Calculated properties

* LiO (lithium peroxide) (space group P-62m, #189), neutral Li_i center, supercell size: 36 atoms: DFT (PBEsol) theoretical width of the largest electronic gap close to E_F 0.673 eV, theoretical energy gap between occupied and unoccupied states 0.000 eV [experimental value: undoped LiO (P63/mmc): optical gap 3.0 eV (powder, 295 K, UV/Vis diffuse reflectance)]
* HfSnS4 (space group C2/m), sheet, 1 layer: PBE+D3(BJ) EA 6.20 eV
* Al4TaNb3O16 (space group Immm), neutral Al vacancy (site 2 of 2), 24-atom cell, from the pure elements: LAK (remark: doubtful: it includes the strain energy of another functional's geometry) defect formation enthalpy ΔH_f 12.99 eV
* La3YAl4O12 (space group Im-3m, #229): MACE-MPA-0 (machine-learned potential) maximum phonon frequency at Γ (simulation cell) 715.0 1/cm